[the learned potential PET-MAD, at its own relaxed structure and not DFT's] ZrNbSe in P4/nmm: equilibrium volume predicted by a machine-learned interatomic potential = 20.94 Å³/atom, MLFF-predicted E_form after MLFF relaxation = -0.978 eV atom⁻¹, formation energy with respect to competing phases, with relaxations and energies from the same ML interatomic potential = 68 meV per atom
[the learned potential PET-MAD, at its own relaxed structure and not DFT's] CaZn2Al20 in P4/nmm: equilibrium volume predicted by a machine-learned interatomic potential = 16.69 Å³/atom, MLFF-predicted E_form after MLFF relaxation = -0.031 eV atom⁻¹, formation energy with respect to competing phases, with relaxations and energies from the same ML interatomic potential = 46 meV per atom
[the learned potential PET-MAD, at its own relaxed structure and not DFT's] Cd4PtO6 in C2/m: equilibrium volume predicted by a machine-learned interatomic potential = 13.51 Å³/atom, MLFF-predicted E_form after MLFF relaxation = -1.053 eV atom⁻¹, formation energy with respect to competing phases, with relaxations and energies from the same ML interatomic potential = 85 meV per atom
[the learned potential PET-MAD, at its own relaxed structure and not DFT's] Sc4NbC2N3 in I4mm: equilibrium volume predicted by a machine-learned interatomic potential = 11.50 Å³/atom, MLFF-predicted E_form after MLFF relaxation = -1.559 eV atom⁻¹, formation energy with respect to competing phases, with relaxations and energies from the same ML interatomic potential = 51 meV per atom
[the learned potential PET-MAD, at its own relaxed structure and not DFT's] ZrRhZn in Pnma: equilibrium volume predicted by a machine-learned interatomic potential = 16.81 Å³/atom, MLFF-predicted E_form after MLFF relaxation = -0.683 eV atom⁻¹, formation energy with respect to competing phases, with relaxations and energies from the same ML interatomic potential = 51 meV per atom
[the learned potential PET-OMATPES, at its own relaxed structure and not DFT's] La7Ni6Cu2 in Fm-3m: equilibrium volume predicted by a machine-learned interatomic potential = 23.45 Å³/atom, MLFF-predicted E_form after MLFF relaxation = -0.015 eV atom⁻¹, formation energy with respect to competing phases, with relaxations and energies from the same ML interatomic potential = 248 meV per atom
[the learned potential PET-MAD, at its own relaxed structure and not DFT's] ordered Zr5Sn1.5Si1.5 in P-62m: equilibrium volume predicted by a machine-learned interatomic potential = 21.05 Å³/atom, MLFF-predicted E_form after MLFF relaxation = -0.710 eV atom⁻¹, formation energy with respect to competing phases, with relaxations and energies from the same ML interatomic potential = 73 meV per atom
[the learned potential PET-MAD, at its own relaxed structure and not DFT's] Pt6AuSb in Fm-3m: equilibrium volume predicted by a machine-learned interatomic potential = 16.24 Å³/atom, MLFF-predicted E_form after MLFF relaxation = -0.097 eV atom⁻¹, formation energy with respect to competing phases, with relaxations and energies from the same ML interatomic potential = 22 meV per atom
[the learned potential PET-MAD, at its own relaxed structure and not DFT's] Ba2Th3N4 in P6_3mc: equilibrium volume predicted by a machine-learned interatomic potential = 21.63 Å³/atom, MLFF-predicted E_form after MLFF relaxation = -1.375 eV atom⁻¹, formation energy with respect to competing phases, with relaxations and energies from the same ML interatomic potential = 73 meV per atom
[the learned potential PET-MAD, at its own relaxed structure and not DFT's] NaMgSbO4 in Pmma: equilibrium volume predicted by a machine-learned interatomic potential = 13.14 Å³/atom, MLFF-predicted E_form after MLFF relaxation = -2.083 eV atom⁻¹, formation energy with respect to competing phases, with relaxations and energies from the same ML interatomic potential = 44 meV per atom
[the learned potential PET-MAD, at its own relaxed structure and not DFT's] Sr3YGaO6 in R-3c: equilibrium volume predicted by a machine-learned interatomic potential = 14.19 Å³/atom, MLFF-predicted E_form after MLFF relaxation = -3.027 eV atom⁻¹, formation energy with respect to competing phases, with relaxations and energies from the same ML interatomic potential = 20 meV per atom
[the learned potential PET-MAD, at its own relaxed structure and not DFT's] BaPt in Pm-3m: equilibrium volume predicted by a machine-learned interatomic potential = 28.19 Å³/atom, MLFF-predicted E_form after MLFF relaxation = -0.797 eV atom⁻¹, formation energy with respect to competing phases, with relaxations and energies from the same ML interatomic potential = 115 meV per atom; vs measured: BaPt (P63/mmc): volume = 30.01 Å³/atom (293 K, diffraction)
[the learned potential PET-MAD, at its own relaxed structure and not DFT's] AcCuSi3 in I4mm: equilibrium volume predicted by a machine-learned interatomic potential = 18.75 Å³/atom, MLFF-predicted E_form after MLFF relaxation = -0.279 eV atom⁻¹, formation energy with respect to competing phases, with relaxations and energies from the same ML interatomic potential = 102 meV per atom
[the learned potential PET-OMATPES, at its own relaxed structure and not DFT's] V7N8 in Fm-3m: equilibrium volume predicted by a machine-learned interatomic potential = 8.92 Å³/atom, MLFF-predicted E_form after MLFF relaxation = -1.104 eV atom⁻¹, formation energy with respect to competing phases, with relaxations and energies from the same ML interatomic potential = 132 meV per atom
[the learned potential PET-MAD, at its own relaxed structure and not DFT's] CsLiTl2O4 in R3m: equilibrium volume predicted by a machine-learned interatomic potential = 15.61 Å³/atom, MLFF-predicted E_form after MLFF relaxation = -1.140 eV atom⁻¹, formation energy with respect to competing phases, with relaxations and energies from the same ML interatomic potential = 54 meV per atom
[the learned potential PET-MAD, at its own relaxed structure and not DFT's] Rh3In2Po2 in R-3m: equilibrium volume predicted by a machine-learned interatomic potential = 21.26 Å³/atom, MLFF-predicted E_form after MLFF relaxation = -0.111 eV atom⁻¹